First-principles data

- V2Ir3 (I4/mmm): AM05 density of electronic states g(E) within roughly 0.2 eV on either side of the Fermi level 1.482 states/eV per atom
- KSrCO3F (P-6m2), -2% biaxial strain in the (0001) plane: HSE06@PBE calculated minimum vertical band gap 6.023 eV; vs lab value: unstrained KSrCO3F (P-6m2): optical gap = 6.36 eV (single crystal, UV transmission cut-off wavelength)
- In4NP2As (P-4m2): MGGAC CBM effective mass 0.06 m_0
- K2H2Te (C2/c): HSE06 cell length a 10.19 Å, cell parameter along the b axis 5.786 Å, cell parameter along the c axis 10.09 Å, ρ_calc 2.481 g cm⁻³, mean nearest-neighbor separation 2.345 Å, conventional-cell β 110.7 deg
- Hf2ZrS4Te2 (P3m1), at 2 gigapascals: r2SCAN calculated bandgap 0.00 eV
- Mg2Cd3S3Te2 (R3m), +1.6% axial strain in the [11-20] direction: PBEsol strain energy 0.961 meV per atom, tension-positive uniaxial stress 0.694 GPa
- MoPd3Zn2 (P4/mmm): MACE-MPA-0 (machine-learned potential) (remark: without LO-TO splitting) ω_max(Γ) 194 cm⁻¹
- Cu6SnMoSe4S4 (Imm2): PET-MAD-S 1.6 (machine-learned potential) Hill shear modulus 22.70 GPa, Young's modulus (Voigt–Reuss–Hill average) 59.64 GPa, ν_H 0.314, longitudinal wave velocity of the polycrystalline aggregate 4.036 km s⁻¹, polycrystalline transverse sound velocity 2.103 km s⁻¹, Debye characteristic temperature from elastic data 253.8 K
- K2YBiS4 (P2/m), +2.25% uniaxial strain along [100]: evGW0@PBEsol calculated minimum vertical band gap 3.373 eV
- ZrTiNSe (R3m), on the lattice of ZrTiCSe: AM05 density of electronic states g(E) within roughly 0.2 eV on either side of the Fermi level 0.585 states/eV per atom, Fermi-surface average of v_F 3.943 10⁵ m/s
- KGdTe2 (R-3m): TASK magnetic moment per atom 1.75 μB/atom
- NaLiTe (F-43m): RPA@r2SCAN enthalpy of formation -1.14 eV atom⁻¹